hexagonal TaAl (P-6m2, No. 187) / LDA / elastic tensor component C<sub>13</sub> 84.84 GPa / elastic tensor component C<sub>33</sub> 336.0 GPa / elastic tensor component C<sub>44</sub> 102.4 GPa / Voigt-Reuss-Hill Poisson ratio ν<sub>VRH</sub> 0.270 / longitudinal sound velocity v<sub>l</sub> (polycrystalline) 5.289 km/s / transverse elastic wave velocity in the polycrystal 2.970 km/s
monoclinic Ti<sub>2</sub>Cu<sub>3</sub> (C2/m, No. 12) / HSE06 / mean density of states in a window of roughly ±0.2 eV centred on E<sub>F</sub> 0.405 states/eV per atom
Zn8SnGe3O16 (Cm) / MACE-MPA-0 (machine-learned potential) / VRH shear modulus G 50.24 GPa / Hill-averaged Young's modulus 135.3 GPa / highest zone-center phonon frequency of the computed cell 704.7 1/cm / mixing energy relative to Zn<sub>2</sub>GeO<sub>4</sub> and Zn<sub>2</sub>SnO<sub>4</sub> in the Imma structure 2.344 meV/atom / Voigt-Reuss-Hill Poisson ratio ν<sub>VRH</sub> 0.347 / longitudinal sound velocity v<sub>l</sub> (polycrystalline) 6.053 km/s
cubic TiAl<sub>3</sub>, (001)-plane biaxial strain: -0.5% / HSE06 (remark: without LO-TO splitting) / highest phonon wavenumber at q = 0 (without LO–TO splitting) 359 1/cm
monoclinic ZrPt<sub>2</sub>S<sub>5</sub>Se (Cm, No. 8) / LDA / cell volume per atom 20.0 Å^3/atom
rhombohedral Ta<sub>2</sub>Nb<sub>3</sub>Mn (R-3m, No. 166) / r2SCAN+rVV10 / mean density of states in a window of roughly ±0.2 eV centred on E<sub>F</sub> 0.475 states/eV per atom
NaLaAuAs (F-43m) / HSEsol / theoretical bandgap 0.46 eV
hexagonal MoRuP (P-62m, No. 189) / rMS-RPBEl / theoretical bandgap 0.00 eV [expt.: MoRuP (Pnma): band gap 0 eV (a metal, no gap)]
rhombohedral Mg<sub>2</sub>In<sub>2</sub>O<sub>5</sub> (R3m, No. 160), +1.5% [0001] uniaxial strain / r2SCAN+D3(BJ) / average high-frequency dielectric constant 3.659 / orientationally averaged refractive index in the long-wavelength limit 1.913 / signed birefringence (n<sub>ε</sub> − n<sub>ω</sub>) -0.055
tetragonal Bi<sub>2</sub>O<sub>2</sub>Se (I4/mmm, No. 139), (100)-plane biaxial strain: +2% / HSE06 / cell volume per atom 18.9 Å^3/atom [expt.: unstrained Bi2O2Se (I4/mmm): volume 18.49 Å³/atom (diffraction)]
orthorhombic Hf<sub>2</sub>ZrN (Immm, No. 71) / optB86b-vdW (remark: doubtful: it includes the strain energy of another functional's geometry) / E<sub>f</sub> -1.01 eV/atom
tetragonal LaZr<sub>2</sub>Zn (P4/mmm, No. 123) / HSE06 (remark: doubtful: it includes the strain energy of another functional's geometry) / E<sub>f</sub> 0.01 eV/atom
rhombohedral TiSnPtS<sub>6</sub> (R3, No. 146), (0001)-plane biaxial strain: -2.4% / rVV10 / cell volume per atom 20.9 Å^3/atom
monoclinic Na<sub>2</sub>LaBiTeS<sub>3</sub> (Pm, No. 6) / PBEsol / lowest q = 0 optical phonon frequency ν<sub>opt</sub> (minus sign if imaginary) 48.67 1/cm / average high-frequency dielectric constant 7.632 / orientationally averaged refractive index in the long-wavelength limit 2.763
hexagonal SrPt<sub>2</sub>Hg<sub>3</sub> (P6/mmm, No. 191), with the lattice vectors of SrPt<sub>2</sub>Zn<sub>3</sub> / r2SCAN / lowest q = 0 optical phonon frequency ν<sub>opt</sub> (minus sign if imaginary) -53.69 1/cm
orthorhombic Hg<sub>3</sub>Ag (Cmmm, No. 65) / HISS / theoretical bandgap 0.00 eV